Computed values

Pt2Ge (Pnma), on the lattice of Ni2Ge; GGA-PBEsol; density of states within about 0.4 eV of the Fermi level 0.307 states/eV per atom
ReNbTe4 (P3m1), at 6 GPa; rev-vdW-DF2; theoretical band gap 0.0 eV
ZrPtPd2Ge2 (P2/m); GGA-PBE; lattice constant a 6.235 Å; lattice constant b 4.041 Å; lattice constant c 8.470 Å; density 10.64 g/cm³; mean distance to the nearest neighbour 2.644 Å; β of the conventional cell 109.6 °
silicon tetrahydride (Cmcm); LDA; formation energy 0.3 eV per atom
mercury gallium selenide (HgGaSe2) (I-42m); HSE06@PBE; theoretical band gap 0.6 eV
Al4C2Sn (R3m); GGA-PBE; density of states at the Fermi level 0.211 states/eV per atom
lead tin titanium oxide (Pb2SnTiO6) (P4mm); MACE-MPA-0 (machine-learned potential) (remark: without LO-TO splitting); highest zone-center phonon 713 cm⁻¹
Zn2PBr, free-standing 2D crystal; GGA-PBEsol; lattice constant a 3.958 Å; mean distance to the nearest neighbour 2.350 Å; height between the outermost atoms 3.579 Å
Zr2WVN4 (Cm); rev-vdW-DF2; volume 11 Å³ per atom
Si (Ia-3); GFN1-xTB (tight binding); transverse speed of sound in a polycrystal 4.397 km/s; elastic Debye temperature 533.5 K; vs measured: Debye temperature = 517 K (polycrystal, calorimetric, low-temperature heat capacity); Si (Fd-3m): transverse speed of sound = 5.35 km/s (298 K, isotropic average from elastic moduli)
niobium chromium manganese phosphide (Nb2CrMnP2) (Pmn2_1), strained +1.5% in shear between [100] and [010]; SevenNet-l3i5 (machine-learned potential); energy relative to the unstrained cell 1.207 meV/atom; shear stress 1.880 GPa
tin(IV) oxide (P3_221); MACE-MPA-0 (machine-learned potential); volume 19 Å³ per atom; vs measured: SnO2 (P42/mnm): volume = 11.92 Å³/atom (diffraction)
ZrN (Fm-3m), at 9 GPa; GGA-PBEsol; bulk modulus 309 GPa; vs measured: ZrN (Fm-3m) at ambient pressure: bulk modulus = 248 GPa
PbSi3C2Ge2 (Cm), biaxial ε∥ = +1%, (001) plane; GGA-PBEsol; volume 18 Å³ per atom
gallium aluminum nitride (GaAlN2) (R3m), biaxial ε∥ = +3%, (0001) plane; GW (G0W0@PBE); theoretical smallest direct gap 3.364 eV
CsRbCl2 (P4/mmm), +2% biaxial strain in the (001) plane, other dimensions held; GGA-PBE; theoretical band gap 4.7 eV
ScBiFe2O6 (R3), no spin; RPBE; density of states within about 0.2 eV of the Fermi level 0.912 states/eV per atom
RuBNP (P-6m2); SCAN; density of states within about 0.2 eV of the Fermi level 0.496 states/eV per atom; mean Fermi velocity 3.301 10⁵ m/s
tin silicide (SnSi5) (P2_1/m); HSE03; theoretical smallest direct gap 0.716 eV
SnGeSi6 (R3m); RPBE; volume 23 Å³ per atom
Pb3C2Ge (P3m1), +4.5% uniaxial strain parallel to [0001]; GGA-PBEsol; lattice constant a 3.849 Å; lattice constant c 10.56 Å; density 8.804 g/cm³; mean distance to the nearest neighbour 2.381 Å; shortest distance from Ge to its first shell of neighbours 2.698 Å; longest distance from Ge to its first shell of neighbours 2.897 Å
magnesium indium aluminum oxide (MgInAlO4) (R3m); PBE+rVV10L; electron effective mass 0.30 electron masses
In2AsP (P-4m2); PBE0; theoretical smallest direct gap 1.267 eV
NiPtAl5 (R3m); GGA-PBEsol; formation energy -0.3 eV per atom